Task: estimate the DFT (r2SCAN) result for hcp Zn (No. 194) (pressurized to 5 GPa).
Answer: ρ$_{0λ}$ within the basal plane 10.63 10⁻¹⁶ Ω m² and ρλ along the c-axis 7.296 10⁻¹⁶ Ω m²

Q: What does DFT-PBEsol give for L12 ScAl$_{3}$ (No. 221) ((111) plane strained biaxially by +2.4%, remaining dimensions unchanged)?
A: The ρ$_{0λ}$ within the basal plane is 12.96 10⁻¹⁶ Ω m², the ρλ along the c-axis is 13.25 10⁻¹⁶ Ω m², the strain energy is 12.92 meV atom⁻¹ and the average in-plane stress (tensile positive) is 4.807 GPa.

Q: What does MACE-MPA-0 (machine-learned potential) give for Ti2CGe MAX phase (P63/mmc) (+1.5% uniaxial strain along [0001])?
A: The volume per atom is 13.5 Å³/atom.

Q: What does DFT (r2SCAN) give for L12 YPt$_{3}$ (remark: without LO-TO splitting)?
A: The maximum zone-center phonon frequency (no LO-TO splitting) is 196 cm-1.

Q: What does SevenNet-0 (machine-learned potential) give for B2 PdCu (No. 221)?
A: The volume per atom is 13.7 Å³/atom.
As measured, PdCu (Pm-3m) has a volume of 13.34 Å³/atom (diffraction).

Task: estimate the SCAN result for LiI (No. 186).
Answer: energy relative to the rock-salt phase -19.31 meV atom⁻¹

Task: estimate the PET-OMAD-S (machine-learned potential) result for Ag$_{3}$Sn (No. 221) (remark: without LO-TO splitting).
Answer: maximum zone-center phonon frequency (no LO-TO splitting) 162 cm-1

Q: What does PET-OMat-S (machine-learned potential) give for RhPtNiAl$_{3}$ (No. 99)?
A: The G$_{H}$ is 56.35 GPa, the aggregate Young's modulus Y (VRH) is 152.7 GPa, the elastic tensor component C$_{11}$ is 216.4 GPa, the elastic tensor component C$_{12}$ is 143.8 GPa, the elastic tensor component C$_{13}$ is 163.6 GPa and the elastic tensor component C$_{33}$ is 202.2 GPa.

Q: What does PET-MAD-S 1.6 (machine-learned potential) give for K4CdSb2 (R-3m)?
A: The bulk modulus is 13 GPa.

Q: What does PBE+D3 give for cubic ZnS?
A: The volume per atom is 19.9 Å³/atom.
In the lab, ZnS (F-43m) shows a volume of 20.51 Å³/atom (diffraction).

Q: What does PBE+D3 give for antifluorite Na$_{2}$Se (No. 225)?
A: The volume per atom is 25.5 Å³/atom.
When Na2Se (Fm-3m) is measured, the volume is 26.31 Å³/atom (diffraction).

Task: estimate the TASK result for B3 BeTe (+1% axial strain along [111] at fixed cross-section).
Answer: hole effective mass (harmonic mean over directions) 0.287 m_0

Task: estimate the SCAN result for Heusler LiPd$_{2}$Ge (No. 225).
Answer: DOS near E$_{F}$ (about ±0.2 eV) 0.425 states/eV per atom and mean Fermi speed 7.603 10⁵ m/s

Q: What does PBE+D3(BJ) give for CaZn3O4 (P-43m)?
A: The hole effective mass (harmonic mean over directions) is 0.944 m_0, the G$_{H}$ is 18.86 GPa, the aggregate Young's modulus Y (VRH) is 53.41 GPa, the elastic tensor component C$_{11}$ is 120.6 GPa and the elastic tensor component C$_{12}$ is 99.20 GPa.

Q: What does DFT-PBEsol give for InAlP$_{2}$ (No. 115)?
A: The hole effective mass (harmonic mean over directions) is 0.246 m_0.

Task: estimate the optB88-vdW result for GePdSi (P4/nmm).
Answer: DOS near E$_{F}$ (about ±0.2 eV) 0.464 states/eV per atom

Task: estimate the DFT-PBEsol result for alpha-Ta$_{2}$C (-3.6% (0001) biaxial strain).
Answer: ρλ along the c-axis 23.72 10⁻¹⁶ Ω m², strain energy 69.42 meV atom⁻¹ and average in-plane stress (tensile positive) -23.99 GPa

Q: What does DFT-PBEsol give for fcc Ca (No. 225) (pressurized to 1 GPa)?
A: The theoretical band gap is 0.00 eV.
In the lab, Ca (Fm-3m) at ambient pressure shows a band gap of 0 eV (a metal, no gap).

Task: estimate the PET-OMAD-S (machine-learned potential) result for fluorite-type ScH2 (Fm-3m).
Answer: bulk modulus 96 GPa
As measured, it has a bulk modulus of 114 GPa.

Q: What does DFT-PBEsol give for rock salt AgI?
A: The Hill-averaged Poisson ratio is 0.365, the polycrystalline longitudinal sound velocity is 3.003 km s⁻¹, the S-wave velocity of the polycrystalline material is 1.386 km s⁻¹ and the Debye temperature Θ$_{D}$ from the average sound velocity is 155.4 K.
In the lab, AgI (phase not stated) shows a longitudinal speed of sound of 2.29 km/s (298 K), a transverse speed of sound of 0.88 km/s (298 K) and a Debye temperature of 134 K. In the lab, AgI (β, P63mc) shows a Poisson's ratio of 0.4.

Task: estimate the DFT (r2SCAN) result for Ta2CuAl5 (P4/mmm).
Answer: formation energy per atom -0.23 eV atom⁻¹

Task: estimate the DFT-PBEsol result for Y$_{2}$ScGaN$_{4}$ (No. 166).
Answer: lowest Γ-point phonon frequency excluding acoustic modes (imaginary reported as negative) 77.19 cm-1, directionally averaged lattice thermal conductivity κ$_{L}$ at room temperature 4.288 W/(m K), lattice contribution to the thermal conductivity normal to the c axis at room temperature 5.023 W/(m K), κ$_{L}$ along the c axis at room temperature 2.818 W/(m K) and average lattice thermal conductivity of the isotopically pure crystal at room temperature 4.293 W/(m K)

Task: estimate the DFT (LDA) result for HfPtSi (No. 216) (+1.2% (001) biaxial strain) (remark: doubtful).
Answer: average electron effective mass 1.12 m_0

Task: estimate the PBE0@PBE result for SrGaGeH (P3m1).
Answer: theoretical direct band gap 1.830 eV

Q: What does DFT-PBEsol give for pyrite-type PtP$_{2}$?
A: The theoretical band gap is 1.18 eV.

Q: What does DFT-PBE give for NaTiSe2 (R-3m)?
A: The volume per atom is 21.7 Å³/atom.

Task: estimate the DFT-PBEsol result for ZB GaAs (uniaxial [110] strain of -1.5%).
Answer: bulk modulus 72 GPa
Experiment gives unstrained GaAs (cubic, F-43m) a bulk modulus of 75 GPa.

Task: estimate the CHGNet 0.3.0 (machine-learned potential) result for ZrC2 (P6/mmm).
Answer: volume per atom 9.9 Å³/atom

Q: What does DFT-PBEsol give for fcc Ir (No. 225)?
A: The DOS near E$_{F}$ (about ±0.4 eV) is 0.942 states/eV per atom, the G$_{H}$ is 243.1 GPa, the aggregate Young's modulus Y (VRH) is 604.2 GPa, the elastic tensor component C$_{11}$ is 649.1 GPa, the elastic tensor component C$_{44}$ is 283.3 GPa and the ω$_{max}$(Γ) of the simulation cell is 192.5 cm-1.
As measured, Ir (Fm-3m) has a shear modulus of 210 GPa (fcc, 298 K, annealed), a Young's modulus of 520 GPa (fcc), a C11 of 580 GPa (single crystal, 300 K) and a C44 of 256 GPa (fcc, 298 K).

Q: What does PET-OMAD-S (machine-learned potential) give for CsCl-type HfOs?
A: The G$_{H}$ is 108.1 GPa, the aggregate Young's modulus Y (VRH) is 278.2 GPa, the elastic tensor component C$_{11}$ is 377.6 GPa, the elastic tensor component C$_{12}$ is 137.2 GPa, the elastic tensor component C$_{44}$ is 100.8 GPa and the Hill-averaged Poisson ratio is 0.287.

Task: estimate the PET-OMat-S (machine-learned potential) result for Mo$_{2}$TaWN$_{2}$ (No. 99).
Answer: lowest Γ-point phonon frequency excluding acoustic modes (imaginary reported as negative) 102.6 cm-1

Task: estimate the DFT (r2SCAN) result for Al$_{3}$BN$_{2}$P$_{2}$ (No. 115) (+2.4% axial strain along [001] at fixed cross-section).
Answer: strain energy 5.068 meV atom⁻¹ and uniaxial stress (tension positive) 5.425 GPa